First-principles data

PET-MAD-S 1.6 (machine-learned potential) run on hafnium vanadium carbide HfV4C3 (space group P6_3/mmc), P = 7.5 GPa finished: volume = 11 Å³/atom
PBEsol run on intermetallic Co2ZrV2 (space group I4/mmm) finished: volume = 14 Å³/atom
SevenNet-0 (machine-learned potential) run on HfNb2CN2 (space group P3m1) finished: volume = 11 Å³/atom
PBE run on strontium zirconium titanium oxide Sr2ZrTiO6 (space group I4/m), P = 8 GPa finished: volume = 13 Å³/atom
PBEsol run on Pb2HfZrO6 (space group P4/mmm) finished: volume = 14 Å³/atom
PET-OMat-S+D3(BJ) (machine-learned potential) run on zinc titanium tungsten oxide ZnTiWO6 (space group Cm) finished: volume = 12 Å³/atom
PBE run on ZnCdTe2 (space group P3m1), -1.5% uniaxial strain along [11-20] finished: volume = 33 Å³/atom
GFN1-xTB (tight binding) run on Ge3Si2 (space group R3m), -1.6% biaxial strain in the (0001) plane finished: volume = 23 Å³/atom
PET-OMAD-S (machine-learned potential) run on Hf3Sb2S3 (space group P-62m) finished: volume = 22 Å³/atom
PET-MAD-S 1.6 (machine-learned potential) run on potassium sodium selenide K5NaSe3 (space group P-62m), P = 1.5 GPa finished: volume = 32 Å³/atom
r2SCAN run on B6O (space group R-3m) finished: volume = 7 Å³/atom; vs measured: volume = 7.37 Å³/atom (diffraction)
LDA run on indium gallium aluminum antimonide InGa2AlSb4 (space group Cm), P = 3 GPa finished: volume = 28 Å³/atom